Calculations on CsEr2Cu3Se5 in Cmcm, #63 with r2SCAN (remark: has imaginary modes; without LO-TO splitting) yield an ω_max(Γ) of 232 cm⁻¹.
Calculations on half-Heusler HfCoBi in F-43m with r2SCAN (remark: without LO-TO splitting) yield an ω_max(Γ) of 219 cm⁻¹.
With r2SCAN, we obtain for Sr2VO3(PO4) in Cm, #8 (remark: without LO-TO splitting) an ω_max(Γ) of 1074 cm⁻¹.
Calculations on CoU2O6 in P321 with r2SCAN+U (remark: without LO-TO splitting) yield an ω_max(Γ) of 738 cm⁻¹.
With r2SCAN, we obtain for gamma-TiH in P42/mmc (remark: without LO-TO splitting) an ω_max(Γ) of 1447 cm⁻¹.
With r2SCAN, we obtain for AgFeCr4Se8 in F-43m, #216 (remark: without LO-TO splitting) an ω_max(Γ) of 283 cm⁻¹.
Calculations on Sr3SeS2 in P-3m1, #164 with r2SCAN+rVV10 (remark: without LO-TO splitting) yield an ω_max(Γ) of 262 cm⁻¹.
With r2SCAN, we obtain for Cs2RbFe(CN)6 in P21/c (remark: without LO-TO splitting) an ω_max(Γ) of 2178 cm⁻¹.
With r2SCAN+U, we obtain for CoAl3O6 in R3, #146 (remark: without LO-TO splitting) an ω_max(Γ) of 750 cm⁻¹.
Calculations on CoPd2Te2 in Ibam, #72 with r2SCAN (remark: without LO-TO splitting) yield an ω_max(Γ) of 295 cm⁻¹.
Calculations on Ho6RhBi2 in P-62m, #189 with r2SCAN+rVV10 (remark: without LO-TO splitting) yield an ω_max(Γ) of 137 cm⁻¹.
Experimentally, V2O5 (layered V2O5 (PDF 41-1426), Pmmn) has a highest zone-centre phonon of 996 cm⁻¹ (powder, operando Raman spectroscopy). With r2SCAN, we obtain for gamma′-V2O5 in Pnma (remark: without LO-TO splitting) an ω_max(Γ) of 1084 cm⁻¹.
With r2SCAN+U, we obtain for Ga2AlVO6 in C2/c, #15 (remark: without LO-TO splitting) an ω_max(Γ) of 777 cm⁻¹.
Calculations on K2SnSe3 in P-1 with r2SCAN+rVV10 (remark: without LO-TO splitting) yield an ω_max(Γ) of 269 cm⁻¹.
With r2SCAN+U, we obtain for MnIn2F6 in P-1, #2 (remark: without LO-TO splitting) an ω_max(Γ) of 475 cm⁻¹.
When Na2SO4 (thenardite, Fddd) is measured, the highest zone-centre phonon is 1154 cm⁻¹ (Raman spectroscopy). With r2SCAN, we obtain for Na2SO4 in Cmcm (remark: without LO-TO splitting) an ω_max(Γ) of 1202 cm⁻¹.